Simulation summary

1. Cu2GaAlS4 [I-4]: LDA computed bandgap 1.5 eV
2. orthorhombic ordered Ge$_{0.5}$Si$_{0.5}$O$_2$ [Cmmm]: PBEsol computed bandgap 3.0 eV
3. Pb2SnTiO6 [Pmm2]: HSE06 computed bandgap 3.1 eV
4. GeSi3O8 [P3]: PBE0@PBE computed bandgap 7.5 eV
5. rhombohedral LaIr$_3$ [R$\bar{3}$m], at p = 4 GPa: PBEsol computed bandgap 0.0 eV [experiment: LaIr3 (R-3m) at ambient pressure: band gap 0 eV (a metal, no gap)]
6. tetragonal ordered In$_{0.5}$Al$_{0.5}$Sb [P$\bar{4}$m2]: HSE06 computed bandgap 1.2 eV
7. SnSb$_2$Te$_4$, two-dimensional crystal, in-plane ε$_{xx}$ = ε$_{yy}$ = +1%: PBE+SOC computed bandgap 0.4 eV
8. B2 SiRu, same cell size and shape as AlRu: revTPSS computed bandgap 0.0 eV [experiment: unstrained SiRu (P213): band gap 0.31 eV (activated resistivity)]
9. monoclinic MnFe$_2$Ni [C2/m], +2% (001) biaxial strain: PBEsol (remark: doubtful) computed bandgap 0.0 eV
10. rutile VO2 [P42/mnm]: HSEsol computed bandgap 0.0 eV [experiment: VO2 (phase not stated): optical gap 0.6 eV (semiconducting low-temperature phase, approximate, gradual absorption edge, optical absorption)]
11. trigonal GaBP$_2$ [P3m1], -1.6% (0001) biaxial strain: GLLB-SC computed bandgap 0.4 eV
12. hexagonal Cd$_2$ZnTe$_3$ [P6$_3$mc]: HSE06@PBE computed bandgap 1.3 eV
13. tetragonal NbCrN$_2$ [P4/mmm], [100] axis strained uniaxially by +1.5%: HSE06 computed bandgap 0.0 eV
14. orthorhombic NbMoO$_5$ [Amm2], (001) plane strained biaxially by -2.25%, remaining dimensions unchanged: PBEsol computed bandgap 0.0 eV
15. rocksalt strontium monosulfide: HSE06@PBE computed bandgap 3.6 eV [experiment: band gap 4.1 eV (298 K)]
16. orthorhombic ordered PbZr$_{0.5}$Ti$_{0.5}$O$_3$ [Pmm2], starting from the Pm structure: RPBE computed bandgap 2.3 eV
17. tetragonal MoGeSi [I4mm], (001) plane strained biaxially by +2.4%, remaining dimensions unchanged: RPBE computed bandgap 0.0 eV
18. berndtite (stannic sulfide) [P$\bar{3}$m1], [1$\bar{1}$00] axis strained uniaxially by -0.5%: GW (G0W0@PBE) computed bandgap 2.1 eV [experiment: unstrained SnS2 (P-3m1): band gap 2.28 eV (single crystal, XPS and inverse photoemission)]
19. monoclinic BiSb$_3$Se$_3$Te$_3$ [Cm]: HSE03 computed bandgap 0.3 eV
20. trigonal titanium(IV) oxide [P3$_2$21], -2.4% (11$\bar{2}$0) biaxial strain: PBEsol computed bandgap 3.5 eV [experiment: unstrained TiO2 (phase not stated): band gap 3.2 eV]
21. hexagonal K$_4$PCl [P$\bar{6}$m2]: GW (G0W0@PBE) computed bandgap 1.0 eV
22. SnSi2O6 [C222], at 2 GPa: PBE computed bandgap 3.3 eV
23. trigonal ordered In$_{0.25}$Ga$_{0.25}$Al$_{0.5}$P [P3m1], -1.5% (0001) biaxial strain: GW (G0W0@PBE) computed bandgap 1.8 eV
24. rocksalt carborundum [Fm$\bar{3}$m]: GFN1-xTB (tight binding) computed bandgap 4.4 eV [experiment: SiC (phase not stated): band gap 2.3 eV (298 K, one of two polymorphs)]